According to PBE, TaYO4 (P21) (+1.6% equibiaxial strain in (001)) has an electron effective mass of 1.43 m_e.
According to SevenNet-l3i5 (machine-learned potential), La4N2Se3 (Pnnm) (remark: without LO-TO splitting) has an ω_max(Γ) of 484 1/cm.
According to HSE03, Ba3Cd2As4 (C2/m) (+1% biaxial strain in the (100) plane) (remark: doubtful: the step to a band edge, which was taken from another method's bands, may not hold here) has a calculated bandgap energy of 0.0 eV.
According to LDA, stishovite (SiO2) (P42/mnm) (applied [110]–[001] shear of +2.25%) has a ⟨ε∞⟩ of 3.472. Experimentally, unstrained SiO2 (phase not stated) has an electronic permittivity of 2.37.
According to CHGNet 0.3.0+D3(BJ) (machine-learned potential), AlBN2 (Pmc21) (+1% uniaxial strain parallel to [100]) has a strain energy per atom of 0.828 meV atom⁻¹ and a uniaxial tensile stress (negative in compression) of 3.386 GPa.
According to HSE06@PBE, ordered MoS1.5Se0.5 (P-3m1) (ordered, space group P-3m1, 5% unlike pairs) has a calculated bandgap energy of 1.0 eV. Experiment gives MoS1.5Se0.5 (alloy, P63/mmc) an optical gap of 1.79 eV (1 layer, photoluminescence).
According to PBEsol, ordered In0.625Sc0.375N (Cmm2) has a formation energy per atom of -0.7 eV/atom.
At the PBE+D3 level, zinc-blende CdTe shows a G_VRH of 10.05 GPa, a VRH Young's modulus of 27.36 GPa, an elastic stiffness constant C44 of 14.71 GPa, a speed of sound (shear waves, polycrystal) of 1.334 km s⁻¹ and a θD from the mean sound velocity of 136.4 K. When it is measured, the shear modulus is 14.2 GPa, the Young's modulus is 37 GPa (zincblende), the C44 is 20.61 GPa (zinc blende, 77 K), the transverse speed of sound is 1.7 km/s (zincblende, 300 K) and the Debye temperature is 160.8 K (from elastic constants, limit T to 0 K).
According to LDA, FeNaSe2 (C2221) has a largest atomic spin magnetic moment of 2.744 μ_B.
According to MS2, cristobalite-type BPO4 (I-4) has a calculated direct band gap of 8.338 eV.
At the PBE level, calcite-type GaBO3 (remark: doubtful) shows an orientationally averaged effective hole mass (harmonic average) of 1.401 m_e.
At the PBE level, Os2B3C (Pmn21) shows a distance from B to its farthest first-shell neighbor of 1.897 Å.